| Compound | Space group | System | measured | Theory | Remark | Calculated bandgap energy [eV] |
|---|---|---|---|---|---|---|
| V2TiMoSi4 | Pmm2 | - | - | LDA | - | 0.00 |
| SrGaInS4 | P4/nbm | - | - | HSE06 | - | 3.38 |
| Sc2AuZn | P4/mmm | - | - | HSE06 | - | 0.00 |
| KLiO | P4/nmm | - | - | PBEsol | - | 3.21 |
| Ti2Nb2VN5 | P3m1 | - | - | MS-PBEl | - | 0.00 |
| MgTe | F-43m | - | band gap 3.5 eV (quoted in the Experimental column of Table 1) | revPBE0 | - | 4.01 |
| ordered SrGe2Sb1.5As0.5 | Cm | lattice parameters set to Sr2Sn4Sb3As values | - | HSE06 | - | 0.23 |
| CrFeSe2 | P-4m2 | - | - | LDA+SOC | not the ground state | 0.00 |
| PdNiGa | P4/nmm | - | - | r2SCAN+rVV10 | - | 0.00 |
| PbSi5C6 | Pmm2 | - | - | LDA | - | 0.73 |
| Zn6HgSe3Te4 | R3m | lattice parameters set to Cd6HgSe3Te4 values | - | HSE06 | - | 0.31 |
| GaBP2 | P3m1 | (0001) plane strained biaxially by -1.5% | - | MN15-L | - | 0.27 |
| V7Cr | P-4m2 | - | - | HSE06 | - | 0.00 |
| ordered PdSnSe2.5S0.5 | Cm | - | - | DSH | - | 1.89 |
| ordered CuAlSe0.5S1.5 | C2 | -1% strain applied along the [010] axis | - | HSE06 | - | 2.88 |
| KMgPCl6 | P312 | (10-10) plane strained biaxially by +3.6% | - | LDA | - | 3.12 |